DFT results

tetragonal Ni3P / revPBE+D3 / orientation-averaged shear modulus G 72.7 GPa / Young's modulus (isotropic average) 196 GPa / isotropic transverse contraction ratio 0.351 / C11 295 GPa / C12 192 GPa / C13 173 GPa
rhombohedral Sb / rev-vdW-DF2 / orientation-averaged shear modulus G 26.5 GPa / Young's modulus (isotropic average) 64.4 GPa / isotropic transverse contraction ratio 0.216 / C11 94.1 GPa / C12 22.5 GPa / C13 22.4 GPa [measured: shear modulus = 20 GPa (trigonal), Young's modulus = 77.47 GPa, Poisson's ratio = 0.251, C11 = 99.4 GPa (295 K, quoted from Pace et al.), C12 = 30.9 GPa (295 K, quoted from Pace et al.), C13 = 29.2 GPa (single crystal, 295 K)]
ScF3 (Pm-3m) / revPBE / orientation-averaged shear modulus G 39.6 GPa / Young's modulus (isotropic average) 103 GPa / isotropic transverse contraction ratio 0.295 / C11 215 GPa / C12 17.4 GPa / C13 17.4 GPa
scheelite-type BaWO4 (I4_1/a) / vdW-DF-cx / orientation-averaged shear modulus G 25.7 GPa / Young's modulus (isotropic average) 67.8 GPa / isotropic transverse contraction ratio 0.318 / C11 97.5 GPa / C12 57.6 GPa / C13 43.0 GPa
hexagonal ReB2 / RPBE / orientation-averaged shear modulus G 267 GPa / Young's modulus (isotropic average) 630 GPa / isotropic transverse contraction ratio 0.181 / C11 620 GPa / C12 151 GPa / C13 119 GPa [measured: shear modulus = 276 GPa (polycrystal, 300 K, resonant ultrasound spectroscopy), Young's modulus = 712 GPa, Poisson's ratio = 0.163 (polycrystal, 300 K, resonant ultrasound spectroscopy), C11 = 674 GPa (hexagonal ReB2 type, 295 K, resonant ultrasound spectroscopy), C12 = 192 GPa (hexagonal ReB2 type, 295 K, resonant ultrasound spectroscopy), C13 = 185 GPa (295 K, resonant ultrasound spectroscopy)]
rock-salt RbF / rVV10 / orientation-averaged shear modulus G 15.3 GPa / Young's modulus (isotropic average) 39.5 GPa / isotropic transverse contraction ratio 0.294 / C11 70.3 GPa / C12 12.9 GPa / C13 12.9 GPa [measured: shear modulus = 13 GPa (rocksalt), Young's modulus = 33.35 GPa (NaCl structure, polycrystal, 298 K, Voigt-Reuss-Hill average of single-crystal constants, from single-crystal elastic constants), Poisson's ratio = 0.299 (NaCl structure, polycrystal, 298 K, Voigt-Reuss-Hill average of single-crystal constants, from single-crystal elastic constants), C11 = 55.2 GPa (NaCl type, single crystal, 298 K), C12 = 14.49 GPa (NaCl type, single crystal, 300 K, adiabatic)]
tetragonal TbPO4 / rVV10 / orientation-averaged shear modulus G 60.8 GPa / Young's modulus (isotropic average) 160 GPa / isotropic transverse contraction ratio 0.317 / C11 276 GPa / C12 28.9 GPa / C13 95.8 GPa
Ni3Sn4 (C2/m) / r²SCAN / orientation-averaged shear modulus G 55.4 GPa / Young's modulus (isotropic average) 143 GPa / isotropic transverse contraction ratio 0.289 / C11 201 GPa / C12 71.4 GPa / C13 70.7 GPa [measured: shear modulus = 50 GPa (293 K, from Young's modulus and Poisson's ratio measured in compression), Young's modulus = 133.3 GPa (298 K), Poisson's ratio = 0.33 (static compression test)]
A15 V3Si (Pm-3n) / optB86b-vdW / orientation-averaged shear modulus G 46.5 GPa / Young's modulus (isotropic average) 130 GPa / isotropic transverse contraction ratio 0.394 / C11 239 GPa / C12 186 GPa / C13 186 GPa [measured: Young's modulus = 213 GPa (ultrasonic), Poisson's ratio = 0.298, C11 = 233.6 GPa (single crystal, 77 K, ultrasonic), C12 = 120.9 GPa (A15, single crystal, 298 K)]
nantokite (CuCl) / rev-vdW-DF2 / orientation-averaged shear modulus G 8.18 GPa / Young's modulus (isotropic average) 23.3 GPa / isotropic transverse contraction ratio 0.427 / C11 60.0 GPa / C12 50.2 GPa / C13 50.2 GPa [measured: shear modulus = 8.78 GPa (zincblende, Hill average from single-crystal stiffnesses, ultrasonic pulse), Young's modulus = 24.8 GPa, Poisson's ratio = 0.396 (zincblende, Hill average from single-crystal stiffnesses, ultrasonic pulse), C11 = 47 GPa (sphalerite, 300 K), C12 = 36.3 GPa (single crystal, 300 K)]
MAX-phase Ti2GaN / HSE06+D3 / orientation-averaged shear modulus G 143 GPa / Young's modulus (isotropic average) 346 GPa / isotropic transverse contraction ratio 0.211 / C11 387 GPa / C12 95.6 GPa / C13 118 GPa
EuMnO3 (Pnma) / GGA-PBE / orientation-averaged shear modulus G 69.1 GPa / Young's modulus (isotropic average) 181 GPa / isotropic transverse contraction ratio 0.308 / C11 220 GPa / C12 109 GPa / C13 107 GPa